Computed values

Formula & Space group & Theory & Result & measured \\
\hline
Ba2NBr & P-3m1, no. 164 & r2SCAN+rVV10 & ρ_calc 5.46 g/cc; cohesive energy 4.18 eV atom⁻¹ & - \\
Cu3Li5S4 & Pm, no. 6 & r2SCANh & calculated energy band gap 2.48 eV & - \\
YBiCl6 & P21/m & r2SCAN+rVV10 & ρ_calc 4.40 g/cc; E_hull (compound itself excluded from the hull) 24 meV atom⁻¹; cohesive energy 3.78 eV atom⁻¹ & - \\
MnLi2TeO6 & P-31c, no. 163 & PBE & ρ_calc 4.52 g/cc; E_hull (compound itself excluded from the hull) -35 meV atom⁻¹; cohesive energy 4.44 eV atom⁻¹ & - \\
Sn(IO3)4 (stannic iodate) & P-1, no. 2 & HSE06 & calculated energy band gap 4.21 eV & band gap 3.96 eV \\
Fe4Cs6O9 & C2, no. 5 & r2SCAN+rVV10 & magnetic moment per atom 0.00 μB/atom & - \\
AgNa2As & Cmcm, no. 63 & HSEsol & calculated energy band gap 1.16 eV & - \\
NaCaMnF6 & P21 & r2SCAN+U+rVV10 & volume 12.7 Å³ per atom & - \\